Relaxed structures from a DFT study of Rh on Si's site in HfSiO4 (I41/amd)

They can include metastable forms and reference structures, such as a clean host or a free molecule. Learned potentials proposed many of the starting structures, and made any amorphous part.

A periodic cell (Hf42O168RhSi41, charge -2, atomic moments summing to 1 μB), relaxed in r2SCAN:
252
Lattice="-13.1625 0 5.9708 -6.5812 -13.1625 0 3.2906 3.2906 14.927" pbc="T T T"
O -4.463 -8.108 0.298
Si -3.284 -4.933 0.745
O -6.179 -10.153 0.783
O -6.616 -12.726 0.984
O -9.899 -12.762 1.829
O -3.269 -6.145 1.83
O -3.291 -3.718 1.825
Rh -7.005 -11.1 2.24
Si -6.574 -4.931 2.233
Hf -3.281 -1.638 2.252
O -7.772 -8.306 2.621
O -5.336 -8.2 2.647
O -5.369 -1.66 2.646
O -1.229 -1.615 2.684
O -11.968 -11.52 3.334
O -7.792 -4.937 3.313
O -5.36 -4.934 3.315
O -5.381 -11.483 3.493
O -7.951 -11.925 3.699
Si -6.559 -8.252 3.711
Hf -9.867 -4.944 3.731
Hf -3.281 -4.946 3.722
Si -6.577 -1.651 3.733
Hf -9.876 -11.556 3.846
O -9.843 -7.02 4.143
O -9.867 -2.877 4.142
O -9.866 -9.447 4.162
O -3.279 -7.005 4.152
O -3.285 -2.891 4.161
O -3.412 -0.472 4.179
O -13.154 -9.442 4.814
O -6.613 -9.437 4.826
O -13.148 -7.006 4.808
O -6.588 -7.017 4.783
O -6.58 -2.87 4.809
O -6.582 -0.438 4.818
O 0.097 -0.507 4.895
Hf -6.591 -11.567 5.209
Hf -13.178 -11.518 5.232
Si -9.864 -8.23 5.234
Hf -13.158 -4.916 5.241
Hf -6.578 -4.95 5.213
Si -9.868 -1.652 5.215
Si -3.314 -1.68 5.244
O -17.598 -11.615 5.552
O -11.079 -4.945 5.634
O -8.652 -4.94 5.636
O -4.509 -4.945 5.637
O -2.068 -4.944 5.638
O -15.217 -11.514 5.659
O -11.127 -11.521 5.689
O -8.689 -11.454 5.806
O -15.209 -8.23 6.287
O -11.085 -8.219 6.309
O -8.663 -8.225 6.329
O -4.503 -8.231 6.303
O -4.519 -1.687 6.337
O -11.078 -1.646 6.292
O -8.653 -1.645 6.296
O -2.086 -1.642 6.31
Si -16.467 -11.526 6.714
Hf -6.584 -8.252 6.705
Hf -13.156 -8.225 6.721
Si -9.868 -4.932 6.717
Si -3.288 -4.942 6.708
Hf -6.593 -1.646 6.724
Hf -13.164 -1.516 6.698
Si -9.933 -11.5 6.795
O -13.166 -10.297 7.143
O -13.157 -6.152 7.133
O -6.591 -6.163 7.113
O -13.164 -3.714 7.123
O -6.595 -3.727 7.121
O -6.595 0.425 7.145
O -6.575 -10.286 7.163
O -0.008 0.409 7.167
O -16.491 -10.288 7.763
O -3.287 -6.157 7.787
O -9.872 -6.145 7.801
O -9.868 -3.715 7.795
O -3.286 -3.726 7.79
O -9.891 0.429 7.801
O -9.96 -10.286 7.871
O -3.356 0.43 7.851
Si -13.195 -11.516 8.225
Si -6.593 -11.516 8.214
Hf -16.459 -8.236 8.196
Hf -9.872 -8.218 8.229
Hf -3.291 -8.233 8.213
Si -13.159 -4.92 8.2
Si -6.591 -4.947 8.192
Hf -9.892 -1.627 8.207
Hf -3.296 -1.64 8.22
O -14.377 -8.224 8.62
O -11.944 -8.213 8.634
O -7.801 -8.224 8.632
O -5.362 -8.222 8.624
O -7.808 -1.651 8.622
O -5.375 -1.652 8.633
O -11.947 -1.635 8.617
O -1.22 -1.648 8.626
O -14.404 -11.51 9.3
O -11.973 -11.52 9.309
O -14.372 -4.942 9.288
O -11.943 -4.941 9.287
O -7.801 -4.941 9.281
O -5.369 -4.943 9.259
O 1.21 1.642 9.293
O -1.232 1.651 9.297
Hf -16.59 -11.516 9.721
Hf -9.896 -11.508 9.733
Si -13.167 -8.223 9.703
Si -6.578 -8.227 9.702
Hf -9.876 -4.927 9.7
Hf -3.288 -4.927 9.671
Si -13.153 -1.64 9.706
Si -6.596 -1.646 9.703
Si 0 -1.642 9.698
O -16.444 -9.436 10.113
O -9.864 -9.431 10.147
O -9.865 -7 10.126
O -3.293 -7 10.107
O -9.875 -2.868 10.122
O -3.286 -2.844 10.096
O -9.876 -0.441 10.126
O -3.29 -0.42 10.132
O -13.159 -9.435 10.788
O -6.586 -9.444 10.781
O -13.165 -7.01 10.785
O -6.58 -7.005 10.773
O -13.165 -2.891 10.76
O -6.597 -2.864 10.778
O -6.588 -0.435 10.787
O -0.002 -0.427 10.778
Hf -13.196 -11.517 11.181
Si -16.448 -8.229 11.193
Si -9.86 -8.211 11.214
Si -3.293 -8.22 11.191
Hf -13.16 -4.935 11.186
Hf -6.584 -4.935 11.178
Si -9.869 -1.652 11.203
Si -3.286 -1.642 11.195
Hf 0 1.65 11.19
O -4.514 -4.85 11.534
O -15.22 -11.518 11.641
O -11.085 -4.939 11.613
O -8.655 -4.932 11.606
O -2.067 -4.876 11.552
O -2.077 1.65 11.62
O 2.076 1.617 11.582
O -4.515 1.651 11.616
O -17.66 -11.544 11.692
O -4.522 -8.236 12.242
O -15.234 -8.229 12.279
O -11.081 -8.212 12.285
O -8.645 -8.212 12.293
O -11.065 -1.679 12.306
O -8.646 -1.649 12.279
O -4.506 -1.644 12.268
O -2.066 -1.64 12.269
Si -3.299 -4.879 12.611
Hf -13.158 -8.23 12.688
Hf -6.556 -8.221 12.7
Si -9.867 -4.938 12.689
Hf -13.153 -1.648 12.686
Hf -6.578 -1.645 12.686
Hf 0.01 -1.639 12.679
Si -9.846 1.635 12.717
Si -3.297 1.652 12.693
O -13.152 -10.297 13.106
O -6.579 -10.3 13.102
O -13.149 -6.158 13.099
O -6.579 -6.141 13.078
O -13.152 -3.726 13.094
O -6.58 -3.717 13.1
O -6.574 0.422 13.104
O 0.004 0.432 13.094
O -3.348 -6.121 13.601
O -3.282 -3.682 13.716
O -16.43 -10.305 13.793
O -9.872 -10.294 13.77
O -9.866 -6.154 13.77
O -9.854 -3.729 13.776
O -9.837 0.419 13.8
O -3.294 0.432 13.767
Hf -9.858 -8.226 14.193
Hf -3.243 -8.223 14.197
Si -13.149 -4.94 14.172
Si -6.573 -4.94 14.173
Hf -9.865 -1.653 14.188
Hf -3.283 -1.634 14.184
Si -6.572 1.643 14.176
Si 0.001 1.644 14.182
O -14.375 -8.223 14.591
O -11.939 -8.225 14.594
O -7.791 -8.216 14.623
O -5.371 -8.194 14.58
O -11.939 -1.653 14.602
O -7.789 -1.661 14.598
O -5.359 -1.645 14.589
O -1.207 -1.639 14.588
O -14.37 -4.938 15.24
O -5.357 -4.94 15.245
O -1.225 1.638 15.25
O -7.784 -4.962 15.263
O -11.934 -4.935 15.255
O -7.785 1.641 15.257
O -5.356 1.641 15.257
O 1.208 1.634 15.262
Hf -3.25 -4.937 15.562
Si -13.158 -8.225 15.67
Si -6.557 -8.247 15.695
Hf -9.858 -4.944 15.676
Si -6.57 -1.659 15.673
Hf -9.869 1.639 15.674
Hf -3.282 1.648 15.679
O -16.449 -9.441 16.082
O -9.877 -9.443 16.092
O -9.871 -7.013 16.092
O -9.859 -2.875 16.092
O -3.284 -2.837 16.069
O -9.867 -0.446 16.088
O -3.288 -0.416 16.088
O -13.157 -9.448 16.739
O -13.156 -7.004 16.74
O -13.157 -2.86 16.742
O -6.499 -7.033 16.785
O -6.563 -2.878 16.75
O -6.57 -0.442 16.751
Si -9.876 -8.229 17.176
Hf -6.558 -4.957 17.167
Hf -13.153 -4.934 17.153
Si -9.863 -1.657 17.171
Hf -6.574 1.639 17.157
O -8.648 1.604 17.546
O -11.07 -4.941 17.574
O -8.637 -4.947 17.581
O -4.502 1.641 17.578
O -15.219 -8.222 18.207
O -11.101 -8.227 18.245
O -11.084 -1.653 18.241
O -8.641 -1.66 18.24
Si -9.864 1.611 18.629
Hf -13.166 -8.238 18.657
Si -9.856 -4.935 18.661
O -13.119 -3.711 19.038
O -6.556 2.836 19.039
O -13.163 -6.142 19.062
O -9.869 0.404 19.707
O -9.848 2.845 19.653
Si -13.128 -4.915 20.13
O -11.946 -1.649 20.558

A periodic cell (Hf42O168RhSi41, atomic moments summing to 0.9 μB), relaxed in r2SCAN with forces of up to 0.12 eV/Å left:
252
Lattice="-13.1625 0 5.9708 -6.5812 -13.1625 0 3.2906 3.2906 14.927" pbc="T T T"
O -4.509 -8.208 0.319
Si -3.289 -4.935 0.746
O -6.577 -12.77 0.878
O -6.578 -10.26 0.872
O -9.829 -12.725 1.839
O -3.295 -6.154 1.824
O -3.284 -3.717 1.825
Rh -6.592 -11.511 2.238
Si -6.579 -4.924 2.239
Hf -3.28 -1.638 2.24
O -7.789 -8.272 2.639
O -5.375 -8.269 2.639
O -1.205 -1.601 2.641
O -5.356 -1.637 2.655
O -11.961 -11.517 3.323
O -7.795 -4.93 3.317
O -5.362 -4.926 3.315
O -7.841 -11.521 3.604
Si -6.582 -8.245 3.734
Hf -9.868 -4.94 3.731
Hf -3.29 -4.934 3.729
Si -6.575 -1.643 3.733
Hf -9.915 -11.517 3.784
O -9.86 -7.014 4.145
O -3.303 -7.01 4.142
O -9.861 -2.867 4.141
O -3.278 -2.858 4.144
O -9.888 -9.444 4.159
O -3.306 -0.427 4.158
O -13.168 -9.451 4.813
O -13.162 -7.023 4.81
O -6.582 -7.006 4.792
O -6.578 -2.86 4.81
O -6.583 -0.428 4.814
O -6.582 -9.425 4.857
O 0 -0.448 4.861
Hf -13.185 -11.521 5.236
Si -9.875 -8.225 5.233
Hf -13.161 -4.959 5.221
Hf -6.583 -4.936 5.216
Si -9.868 -1.648 5.217
Si -3.291 -1.647 5.231
Hf -6.585 -11.518 5.336
O -17.657 -11.517 5.588
O -11.089 -4.942 5.636
O -8.656 -4.935 5.637
O -4.509 -4.93 5.632
O -2.074 -4.933 5.632
O -15.242 -11.519 5.657
O -11.118 -11.515 5.661
O -8.684 -11.514 5.732
O -15.241 -8.238 6.304
O -11.094 -8.221 6.309
O -8.662 -8.223 6.316
O -4.505 -8.225 6.31
O -11.087 -1.663 6.291
O -4.51 -1.65 6.307
O -8.657 -1.635 6.304
O -2.078 -1.645 6.315
Si -16.481 -11.517 6.715
Hf -13.166 -8.235 6.72
Hf -6.585 -8.219 6.717
Si -9.873 -4.933 6.717
Si -3.291 -4.931 6.709
Hf -13.158 -1.685 6.67
Hf -6.583 -1.645 6.718
Si -9.917 -11.513 6.762
O -13.166 -10.302 7.14
O -13.166 -6.165 7.13
O -6.586 -6.149 7.12
O -13.161 -3.735 7.13
O -6.589 -3.718 7.124
O -6.584 0.426 7.14
O -6.586 -10.292 7.177
O -0.002 0.422 7.177
O -16.506 -10.309 7.808
O -9.912 -10.292 7.834
O -9.874 -6.147 7.8
O -3.29 -6.148 7.785
O -9.877 -3.715 7.795
O -3.292 -3.716 7.791
O -9.923 0.438 7.809
O -3.331 0.429 7.832
Si -13.161 -11.519 8.217
Hf -16.462 -8.232 8.208
Hf -9.879 -8.22 8.218
Hf -3.289 -8.224 8.201
Si -13.164 -4.95 8.21
Si -6.588 -4.934 8.202
Hf -9.879 -1.638 8.208
Hf -3.294 -1.641 8.215
Si -0.001 1.646 8.245
O -14.387 -8.234 8.625
O -11.952 -8.225 8.628
O -7.803 -8.219 8.626
O -5.366 -8.22 8.623
O -11.954 -1.602 8.611
O -7.804 -1.642 8.623
O -5.37 -1.648 8.623
O -1.216 -1.649 8.626
O -14.375 -11.518 9.294
O -11.952 -11.516 9.305
O -14.381 -4.946 9.285
O -11.947 -4.945 9.287
O -7.802 -4.935 9.284
O -5.369 -4.936 9.275
O -1.223 1.645 9.311
O 1.225 1.646 9.302
O -18.496 -11.523 9.571
Hf -9.879 -11.512 9.723
Si -13.17 -8.229 9.705
Si -6.583 -8.225 9.701
Hf -9.876 -4.931 9.7
Hf -3.291 -4.922 9.679
Si -13.161 -1.627 9.707
Si -6.587 -1.642 9.702
Si 0.002 -1.646 9.704
Hf -16.421 -11.518 9.751
O -16.442 -9.444 10.126
O -9.87 -9.436 10.129
O -9.873 -7.004 10.119
O -3.292 -7 10.091
O -9.882 -2.859 10.114
O -3.292 -2.848 10.104
O -9.856 -0.429 10.127
O -3.289 -0.421 10.124
O -13.164 -9.443 10.786
O -6.586 -9.442 10.78
O -13.168 -7.011 10.782
O -6.588 -7.006 10.777
O -13.162 -2.866 10.764
O -6.588 -2.859 10.779
O -6.581 -0.428 10.783
O 0 -0.43 10.784
Si -16.454 -8.223 11.197
Si -9.874 -8.218 11.202
Si -3.294 -8.222 11.157
Hf -13.162 -4.935 11.187
Hf -6.584 -4.931 11.187
Si -9.87 -1.648 11.201
Si -3.289 -1.641 11.194
Hf -6.568 1.646 11.203
Hf 0.003 1.643 11.202
O -15.212 -11.521 11.626
O -11.089 -4.935 11.607
O -8.658 -4.933 11.603
O -4.511 -4.893 11.57
O -2.069 -4.893 11.57
O 2.077 1.603 11.585
O -4.501 1.652 11.618
O -2.07 1.651 11.618
O -17.646 -11.521 11.698
O -4.518 -8.221 12.227
O -15.237 -8.22 12.275
O -11.089 -8.219 12.279
O -8.657 -8.218 12.282
O -8.652 -1.653 12.279
O -11.083 -1.65 12.285
O -4.506 -1.639 12.272
O -2.071 -1.641 12.272
Si -3.29 -4.891 12.641
Hf -13.162 -8.226 12.688
Hf -6.589 -8.224 12.686
Si -9.871 -4.937 12.685
Hf -13.162 -1.652 12.69
Hf -6.579 -1.646 12.688
Hf 0.003 -1.647 12.686
Si -9.83 1.641 12.726
Si -3.284 1.655 12.695
O -13.148 -10.3 13.106
O -6.578 -10.304 13.094
O -13.157 -6.152 13.095
O -6.582 -6.147 13.089
O -13.158 -3.721 13.092
O -6.585 -3.718 13.095
O -6.567 0.427 13.104
O -0.001 0.427 13.1
O -3.291 -6.125 13.671
O -3.289 -3.692 13.746
O -16.412 -10.3 13.791
O -9.867 -10.292 13.773
O -9.87 -6.153 13.766
O -9.867 -3.724 13.768
O -9.83 0.42 13.797
O -3.284 0.437 13.77
Hf -3.293 -8.226 14.068
Hf -9.87 -8.223 14.187
Si -13.157 -4.937 14.173
Si -6.582 -4.935 14.173
Hf -9.865 -1.655 14.187
Hf -3.287 -1.627 14.177
Si -6.566 1.645 14.182
Si 0.003 1.644 14.178
O -5.384 -8.226 14.548
O -14.377 -8.222 14.588
O -11.943 -8.224 14.592
O -7.802 -8.224 14.612
O -11.943 -1.653 14.597
O -7.79 -1.656 14.595
O -5.358 -1.646 14.593
O -1.214 -1.64 14.593
O -14.376 -4.933 15.246
O -5.363 -4.921 15.247
O -11.943 -4.934 15.255
O -7.793 -4.948 15.26
O -7.779 1.642 15.263
O -5.351 1.644 15.262
O 1.222 1.629 15.251
O -1.209 1.658 15.263
Hf -3.29 -4.894 15.621
Si -13.162 -8.226 15.668
Si -6.564 -8.227 15.672
Hf -9.867 -4.941 15.672
Si -6.574 -1.653 15.674
Hf -9.855 1.631 15.674
Hf -3.282 1.653 15.678
O -16.454 -9.448 16.072
O -9.88 -9.441 16.093
O -9.881 -7.01 16.09
O -9.866 -2.876 16.085
O -3.289 -2.846 16.084
O -9.868 -0.448 16.086
O -3.286 -0.418 16.087
O -13.159 -9.444 16.746
O -13.161 -7.008 16.745
O -6.537 -7.02 16.767
O -13.158 -2.863 16.752
O -6.572 -2.87 16.753
O -6.573 -0.436 16.752
Si -9.883 -8.225 17.169
Hf -13.158 -4.935 17.158
Hf -6.574 -4.945 17.167
Si -9.868 -1.661 17.166
Hf -6.569 1.64 17.16
O -11.084 -4.94 17.575
O -8.65 -4.948 17.58
O -8.644 1.602 17.551
O -4.498 1.647 17.578
O -15.233 -8.223 18.196
O -11.086 -1.661 18.244
O -8.65 -1.665 18.243
O -11.098 -8.226 18.251
Si -9.864 1.599 18.623
Hf -13.163 -8.227 18.654
Si -9.87 -4.948 18.656
O -13.163 -6.149 19.06
O -13.156 -3.717 19.066
O -6.579 2.856 19.061
O -9.867 2.835 19.649
O -9.865 0.398 19.722
Si -13.161 -4.935 20.143
O -11.944 -1.651 20.564

A periodic cell (Hf42O168RhSi41, charge +2, atomic moments summing to 0.9 μB), relaxed in r2SCAN:
252
Lattice="-13.1625 0 5.9708 -6.5812 -13.1625 0 3.2906 3.2906 14.927" pbc="T T T"
O -4.507 -8.215 0.302
Si -3.289 -4.936 0.739
O -6.592 -10.22 1.001
O -6.583 -12.634 1.091
O -9.956 -12.745 1.818
O -3.288 -6.155 1.818
O -3.294 -3.726 1.828
Si -6.581 -4.908 2.237
Hf -3.309 -1.655 2.238
Rh -6.586 -11.314 2.427
O -7.801 -8.18 2.573
O -5.364 -8.185 2.572
O -5.369 -1.643 2.655
O -1.212 -1.617 2.653
O -7.964 -11.898 3.345
O -12.011 -11.512 3.32
O -7.787 -4.973 3.328
O -5.374 -4.972 3.326
Si -6.583 -8.327 3.631
Hf -10.03 -11.529 3.747
Hf -3.284 -4.95 3.728
Hf -9.879 -4.945 3.73
Si -6.587 -1.654 3.733
O -9.847 -9.464 4.14
O -9.852 -7.029 4.141
O -3.314 -7.031 4.137
O -9.873 -2.872 4.15
O -3.287 -2.87 4.14
O -6.585 -9.88 4.186
O -3.326 -0.435 4.153
O -13.167 -9.453 4.809
O -13.16 -7.022 4.808
O -6.58 -2.885 4.801
O -6.588 -0.44 4.817
O -6.58 -7.264 4.853
O 0.001 -0.463 4.855
Hf -13.207 -11.522 5.236
Si -9.848 -8.245 5.223
Hf -13.162 -4.953 5.215
Hf -6.582 -4.94 5.205
Si -9.874 -1.652 5.225
Si -3.293 -1.66 5.227
Hf -6.574 -11.637 5.366
O -17.693 -11.53 5.64
O -15.255 -11.499 5.637
O -11.104 -11.516 5.639
O -8.654 -11.525 5.644
O -8.645 -4.964 5.634
O -4.519 -4.96 5.629
O -11.084 -4.948 5.632
O -2.083 -4.947 5.625
O -8.62 -8.286 6.298
O -4.545 -8.289 6.296
O -15.24 -8.248 6.301
O -11.068 -8.237 6.3
O -8.654 -1.662 6.301
O -4.508 -1.661 6.305
O -2.068 -1.651 6.3
O -11.09 -1.64 6.312
Si -16.469 -11.533 6.715
Si -9.878 -11.522 6.719
Hf -13.156 -8.23 6.705
Si -9.868 -4.95 6.712
Si -3.298 -4.947 6.707
Hf -13.161 -1.693 6.725
Hf -6.58 -1.65 6.717
Hf -6.584 -8.153 6.828
O -13.153 -10.303 7.125
O -6.573 -10.291 7.074
O -13.162 -6.161 7.121
O -6.584 -6.131 7.124
O -13.161 -3.727 7.137
O -6.583 -3.719 7.108
O -6.573 0.428 7.127
O 0.009 0.434 7.181
O -16.516 -10.328 7.814
O -9.871 -10.305 7.793
O -9.86 -6.169 7.787
O -3.308 -6.167 7.78
O -9.874 -3.731 7.789
O -3.294 -3.729 7.786
O -9.806 0.412 7.787
O -3.285 0.422 7.789
Si -13.111 -11.518 8.199
Si -6.567 -11.475 8.229
Hf -16.447 -8.222 8.188
Hf -9.889 -8.235 8.215
Hf -3.28 -8.235 8.203
Si -13.162 -4.955 8.208
Si -6.585 -4.907 8.21
Hf -9.853 -1.66 8.207
Hf -3.291 -1.652 8.206
O -14.384 -8.246 8.617
O -11.953 -8.235 8.615
O -7.796 -8.211 8.644
O -5.373 -8.211 8.644
O -1.21 -1.654 8.617
O -11.951 -1.618 8.622
O -7.79 -1.65 8.618
O -5.361 -1.643 8.619
O -18.369 -11.891 9.329
O -14.322 -11.511 9.288
O -11.911 -11.517 9.286
O -14.38 -4.953 9.283
O -11.946 -4.953 9.284
O -7.802 -4.928 9.282
O -5.368 -4.928 9.279
O -1.208 1.694 9.284
O 1.234 1.693 9.289
Hf -16.297 -11.532 9.72
Si -13.169 -8.239 9.697
Si -6.585 -8.216 9.736
Hf -9.876 -4.942 9.7
Hf -3.292 -4.929 9.686
Si -13.162 -1.662 9.709
Si -6.575 -1.639 9.701
Si 0.004 -1.642 9.703
Hf -3.273 1.647 9.701
O -16.479 -9.466 10.108
O -9.873 -9.44 10.111
O -9.881 -7.012 10.11
O -3.296 -7.005 10.1
O -9.881 -2.863 10.107
O -3.289 -2.854 10.106
O -9.832 -0.433 10.123
O -3.276 -0.422 10.104
O -13.162 -9.454 10.779
O -6.584 -9.437 10.8
O -13.173 -7.023 10.775
O -6.587 -6.995 10.795
O -13.163 -2.882 10.775
O -6.578 -2.853 10.78
O -6.577 -0.419 10.777
O 0.009 -0.415 10.77
Si -16.48 -8.247 11.19
Si -9.882 -8.225 11.193
Si -3.304 -8.222 11.169
Hf -13.164 -4.959 11.188
Hf -6.589 -4.921 11.193
Si -9.866 -1.656 11.199
Si -3.285 -1.636 11.185
Hf -6.532 1.643 11.213
Hf 0.013 1.65 11.209
O -17.659 -11.529 11.623
O -15.213 -11.517 11.61
O -11.094 -4.939 11.603
O -8.663 -4.934 11.6
O -4.512 -4.918 11.589
O -2.074 -4.919 11.588
O 2.082 1.649 11.616
O -4.484 1.654 11.609
O -2.058 1.652 11.607
O -15.26 -8.237 12.267
O -11.098 -8.227 12.271
O -8.664 -8.222 12.271
O -4.518 -8.225 12.256
O -8.652 -1.655 12.278
O -11.09 -1.648 12.271
O -4.502 -1.625 12.265
O -2.069 -1.626 12.266
Hf -13.17 -8.234 12.679
Hf -6.603 -8.22 12.693
Si -9.877 -4.935 12.682
Si -3.292 -4.91 12.657
Hf -13.159 -1.696 12.715
Hf -6.578 -1.642 12.685
Hf 0.005 -1.644 12.683
Si -9.85 1.637 12.696
Si -3.269 1.664 12.689
O -13.153 -10.304 13.101
O -6.579 -10.297 13.111
O -13.169 -6.164 13.092
O -6.584 -6.149 13.095
O -13.165 -3.738 13.094
O -6.593 -3.714 13.092
O -6.568 0.432 13.1
O 0.016 0.433 13.101
O -3.295 -6.126 13.736
O -3.29 -3.684 13.734
O -16.437 -10.306 13.766
O -9.858 -10.285 13.767
O -9.877 -6.15 13.763
O -9.874 -3.721 13.765
O -9.859 0.422 13.769
O -3.281 0.449 13.768
Hf -3.304 -8.218 14.095
Hf -9.886 -8.217 14.172
Si -13.166 -4.954 14.176
Si -6.592 -4.931 14.168
Hf -9.863 -1.652 14.181
Hf -3.287 -1.596 14.157
Si -6.573 1.644 14.185
Si 0.005 1.645 14.186
O -14.385 -8.233 14.582
O -11.956 -8.228 14.588
O -7.806 -8.2 14.59
O -5.365 -8.237 14.599
O -11.944 -1.656 14.59
O -7.792 -1.641 14.592
O -5.358 -1.638 14.588
O -1.214 -1.639 14.585
O -14.385 -4.943 15.248
O -5.365 -4.919 15.232
O -11.951 -4.941 15.255
O -7.797 -4.947 15.262
O -7.791 1.639 15.263
O -5.359 1.647 15.263
O -1.214 1.634 15.262
O 1.221 1.652 15.272
Hf -3.292 -4.792 15.605
Si -13.172 -8.231 15.668
Si -6.594 -8.236 15.671
Hf -9.879 -4.933 15.666
Si -6.574 -1.641 15.669
Hf -9.854 1.64 15.679
Hf -3.291 1.662 15.675
O -16.456 -9.443 16.073
O -9.893 -9.438 16.084
O -9.895 -7.006 16.083
O -9.867 -2.864 16.084
O -3.288 -2.802 16.051
O -9.874 -0.43 16.087
O -3.29 -0.397 16.1
O -13.178 -7.013 16.745
O -6.582 -2.861 16.748
O -13.176 -9.445 16.751
O -6.536 -7.032 16.772
O -13.162 -2.856 16.753
O -6.569 -0.433 16.759
Hf -6.591 -4.926 17.149
Si -9.929 -8.222 17.152
Hf -13.161 -4.935 17.155
Si -9.871 -1.649 17.163
Hf -6.577 1.642 17.169
O -8.652 -4.953 17.579
O -11.087 -4.939 17.572
O -8.652 1.645 17.587
O -4.513 1.65 17.585
O -15.253 -8.229 18.227
O -11.124 -8.23 18.247
O -8.655 -1.653 18.245
O -11.084 -1.647 18.246
Hf -13.181 -8.229 18.647
Si -9.873 -4.946 18.652
Si -9.867 1.641 18.668
O -13.171 -6.157 19.058
O -13.15 -3.718 19.06
O -6.588 2.86 19.077
O -9.867 0.424 19.751
O -9.874 2.855 19.759
Si -13.155 -4.938 20.132
O -11.941 -1.646 20.563
